Calculated properties

formula; space group; system; functional; remark; defect formation energy [eV]; expt.
nickel monoboride (NiB); Cmcm; V_{B}^{0} defect, B-rich limit, 24-atom supercell; PET-MAD-S 1.6 (machine-learned potential); -; -0.05; -
Ag2Br2INa; P3m1; V_{I}^{0} defect, 24-atom cell, chemical potentials of the pure elements; PBE+D3(BJ); doubtful: it includes the strain energy of another functional's geometry; 2.67; -
La5YO9; Cm; neutral O vacancy (site 5 of 9), 30-atom cell, from the pure elements; DFT (r2SCAN); doubtful: it includes the strain energy of another functional's geometry; 7.06; -
MgZnO2; R-3m; neutral Mg-on-Zn antisite, 52-atom cell, from the pure elements; SevenNet-0 (machine-learned potential); -; -2.84; -
B3 zinc(II) oxide; -; V_{O}^{0} defect, Zn-rich limit, 32-atom supercell; DFT-PBEsol; -; 0.81; -
HfTi7Si8; Pm; neutral Si vacancy (site 8 of 8), 32-atom cell, from the pure elements; MACE-MPA-0 (machine-learned potential); -; 2.17; -
GeSi11; Pmm2; neutral H interstitial, 24-atom cell, Si-rich; DFT-PBE; -; 1.42; -
CN4Nb5; I4/m; V_{Nb}^{0} defect (next to 1 C and 5 N), 30-atom cell, chemical potentials of the pure elements; DFT (r2SCAN); doubtful: it includes the strain energy of another functional's geometry; 0.59; -
MoS2Se2V; P3m1; Vac_{Mo}^{0} defect, 24-atom cell, chemical potentials of the pure elements; SevenNet-l3i5 (machine-learned potential); doubtful: it includes the strain energy of another functional's geometry; 4.22; -
Tl3AsSe3; R3m; neutral As vacancy, 28-atom cell, from the pure elements; DFT (LDA); doubtful: it includes the strain energy of another functional's geometry; 1.78; -
bismuth oxysulfide (Bi2O2S); I4/mmm; V_{Bi}^{0} defect, 25-atom cell, chemical potentials of the pure elements; DFT (r2SCAN); doubtful: it includes the strain energy of another functional's geometry; 5.10; -
Pb2SnSe3; P-3m1; neutral Se vacancy (next to 6 Pb), 24-atom cell, from the pure elements; DFT-PBEsol; -; 2.07; -
CoNi3; I4/mmm; Co_{Ni}^{0} defect (site 1 of 2), Ni-rich limit, 32-atom supercell; DFT-PBEsol; -; 0.01; -
N4TiZr3; Pmmm; H_{i}^{0} defect, 32-atom cell, chemical potentials of the pure elements; DFT-PBE; -; 1.52; -
Mo4S5Se3; Cm; Se_{Mo}^{0} defect (site 1 of 4), 24-atom cell, chemical potentials of the pure elements; DFT (LDA); doubtful: it includes the strain energy of another functional's geometry; 5.64; -
face-centered cubic platinum; -; V_{Pt}^{0} defect, 27-atom cell, chemical potentials of the pure elements; MS2; doubtful: it includes the strain energy of another functional's geometry; 1.21; Pt (Fm-3m): vacancy formation energy 1.35 eV (by positron annihilation)
GeSi4; Cm; V_{Ge}^{0} defect (site 2 of 2), Ge-rich limit, 30-atom supercell; DFT (r2SCAN); doubtful: it includes the strain energy of another functional's geometry; 3.87; -
AlAs3Ga2; Pm; V_{Al}^{0} defect (site 2 of 2), 24-atom cell, chemical potentials of the pure elements; DFT (LDA); doubtful: it includes the strain energy of another functional's geometry; 3.89; -
gamma-gallium(II) selenide; -; Se_{Ga}^{0} defect (site 1 of 2), in-plane strain: +2% biaxial, plane: (0001), cell size: 28 atoms, μ_Se at the Se-rich limit; MACE-MPA-0+D3(BJ) (machine-learned potential); -; 0.97; -
Hf3ZrS5Se3; Cm; neutral Zr-on-Hf antisite (next to 5 S and 1 Se), 24-atom cell, from the pure elements; DFT (LDA); doubtful: it includes the strain energy of another functional's geometry; -0.04; -
diamond-cubic Ge; Fd-3m; neutral Ge vacancy, 32-atom cell, from the pure elements; GFN1-xTB (tight binding); -; 1.07; Ge (Fd-3m): vacancy formation energy 2.01 eV
FeCoB; Ima2; neutral Co-on-Fe antisite, under +1.5% of biaxial strain in the (001) plane ({100} on the underlying tetragonal axes), 24-atom cell, from the pure elements; DFT-PBEsol; -; 0.22; -
β-sodium disulfide; P63/mmc; S_{Na}^{0} defect (site 2 of 2), Na-rich limit, 32-atom supercell; DFT-PBE; doubtful: it includes the strain energy of another functional's geometry; 4.81; -
rhombohedral boron carbide; -; V_{C}^{0} defect (2-fold site), C-rich limit, 60-atom supercell; DFT-PBEsol; -; 0.54; -
zinc-blende BP; F-43m; neutral B vacancy, 32-atom cell, B-rich; MACE-MPA-0 (machine-learned potential); -; 2.34; -
C3ScZr2; I4/mmm; V_{Sc}^{0} defect, 30-atom cell, chemical potentials of the pure elements; DFT (LDA); -; 8.55; -
AlAs4Ga3; P-4m2; V_{Ga}^{0} defect (site 2 of 2), 32-atom supercell at +1% equibiaxial strain parallel to (001), pure elements as reservoirs; DFT-PBE; doubtful: it includes the strain energy of another functional's geometry; 3.00; -
Ge2Hf3; P4/mbm; V_{Hf}^{0} defect (6-fold site), Hf-rich limit, 30-atom supercell; DFT (r2SCAN); doubtful: it includes the strain energy of another functional's geometry; 3.42; -
Zr2InC MAX phase; P63/mmc; neutral C vacancy, 32-atom cell, from the pure elements; DFT-PBEsol; -; 3.23; -
AlInP2; P3m1; V_{In}^{0} defect (site 1 of 2), 32-atom cell, chemical potentials of the pure elements; PBE+D4; doubtful; 3.66; -
Si3CGe2; P3m1; neutral Ge vacancy (site 2 of 2), 24-atom cell, from the pure elements; SevenNet-l3i5 (machine-learned potential); -; 0.92; -
Al2PAs; Cm; neutral As vacancy, under -3.6% of biaxial strain in the (11-20) plane ({110} on the underlying cubic axes), 36-atom cell, from the pure elements; MACE-MPA-0 (machine-learned potential); -; 2.49; -